{"compound": "Ti₂Cu₃ intermetallic", "space_group": "P4/nmm, no. 129", "method": "r2SCAN+rVV10", "mean atomic volume [Å3/atom]": 13.4, "experiment": "volume 13.67 Å³/atom (diffraction)"}